Computed values

According to PET-OMat-S (machine-learned potential), SnGeS4 [I-4] has a c44 of 14.74 GPa.
At the PET-MAD-S 1.6 (machine-learned potential) level, CuInSe2 [P3m1] shows a c44 of 11.35 GPa, a Poisson's ratio (Hill) of 0.349, an isotropic aggregate VP of 3.744 km s⁻¹, a transverse elastic wave velocity in the polycrystal of 1.801 km s⁻¹ and a Debye temperature ΘD from the average sound velocity of 207.4 K. Experiment gives CuInSe2 (I-42d) a Poisson's ratio of 0.35 (polycrystal, 295 K, from pulse-echo speeds of sound) and a Debye temperature of 222 K (limit T to 0 K). Experiment gives CuInSe2 (diamond-like, I-42d) a longitudinal speed of sound of 3.77 km/s (literature experiment) and a transverse speed of sound of 2.1 km/s (literature experiment).
According to rigid-ion Morse (force field), ilmenite-type MgSnO3 [R-3] has a c44 of 53.99 GPa.
According to MACE-MPA-0 (machine-learned potential), BiSi2NbO8 [No. 119] has a c44 of 56.57 GPa.
At the PET-OMat-S (machine-learned potential) level, alpha-MgH2 shows a c44 of 33.94 GPa, a Poisson's ratio (Hill) of 0.224, an isotropic aggregate VP of 8.139 km s⁻¹, a transverse elastic wave velocity in the polycrystal of 4.854 km s⁻¹ and a Debye temperature ΘD from the average sound velocity of 737.1 K.
According to PBE, Na2TaNbO6 [No. 146] has a c44 of 24.70 GPa, an ω_max(Γ) of the simulation cell of 766.7 cm^-1, a Poisson's ratio (Hill) of 0.290, an isotropic aggregate VP of 5.011 km s⁻¹, a transverse elastic wave velocity in the polycrystal of 2.727 km s⁻¹ and a Debye temperature ΘD from the average sound velocity of 382.2 K.
According to MACE-MPA-0 (machine-learned potential), PtNiGeSi [P4mm] has a c44 of 47.25 GPa and a Poisson's ratio (Hill) of 0.351.
According to PBE+D3(BJ), chalcopyrite LiInTe2 [I-42d] has a c44 of 17.58 GPa, a Poisson's ratio (Hill) of 0.316, an isotropic aggregate VP of 3.079 km s⁻¹, a transverse elastic wave velocity in the polycrystal of 1.598 km s⁻¹ and a Debye temperature ΘD from the average sound velocity of 167.8 K.
According to PET-MAD-S 1.6 (machine-learned potential), Li4BaP2 [No. 141] has a c44 of 8.26 GPa.
At the SevenNet-0 (machine-learned potential) level, In2GaAlO6 [R3] shows a c44 of 57.45 GPa, an ω_max(Γ) of the simulation cell of 626.2 cm^-1, a Ga3AlO6–In3AlO6 mixing energy (R3 endmembers as reference) of 12.82 meV/atom, a Poisson's ratio (Hill) of 0.310, an isotropic aggregate VP of 6.237 km s⁻¹ and a transverse elastic wave velocity in the polycrystal of 3.272 km s⁻¹.
At the MACE-MPA-0 (machine-learned potential) level, Rb3AgCr2O8 [No. 164] shows a c44 of 5.11 GPa and an ω_max(Γ) of the simulation cell of 940.1 cm^-1.
At the PBEsol level, TiNiSi [F-43m] shows a c44 of 109.1 GPa, a Poisson's ratio (Hill) of 0.254, an isotropic aggregate VP of 7.559 km s⁻¹, a transverse elastic wave velocity in the polycrystal of 4.340 km s⁻¹ and a Debye temperature ΘD from the average sound velocity of 595.6 K.